Computed values

compound	method	volume per atom [Å³/atom]	experiment
cubic Laves phase HoRh2	RPBE	18	volume = 17.06 Å³/atom (diffraction)
cotunnite-type calcium hydride	rVV10	12	volume = 12.23 Å³/atom (293 K, diffraction)